Computed values

B2 rhodium aluminide
functional: r2SCAN+D3
lattice constant a: 2.963 Å
observed: a = 2.98 Å (CsCl type)

calomel (mercurous chloride)
functional: PET-OMat, harmonic, on a structure that the potential relaxed and DFT didn't
remark: without LO-TO splitting
highest zone-center phonon frequency: 272 cm⁻¹
observed: highest zone-centre phonon = 275 cm⁻¹ (Raman scattering)

Ni2NbSn [Fm-3m]
functional: BEEF-vdW
volume: 15.1 Å³ per atom
observed: volume = 14.58 Å³/atom (diffraction)

RhGa3 [P42/mnm]
functional: SCAN
volume: 17.1 Å³ per atom
observed: RhGa3 (Cmc21): volume = 15.56 Å³/atom (diffraction)